First-principles data

Formula, Symmetry, Functional, Volume [Å³/atom], observed
In4Sb2S3, P-3m1, r2SCAN+D3(BJ), 24.8, -
monoclinic Ba3Cd2Sb4, C2/m, DFT (PBEsol), 33.7, "volume 34.31 Å³/atom (120 K, diffraction)"
cubic Mg6Ga2N, Fm-3m, rev-vdW-DF2, 17.7, -
tetragonal HfNi6Sn, P4/mmm, optB88-vdW, 13.1, -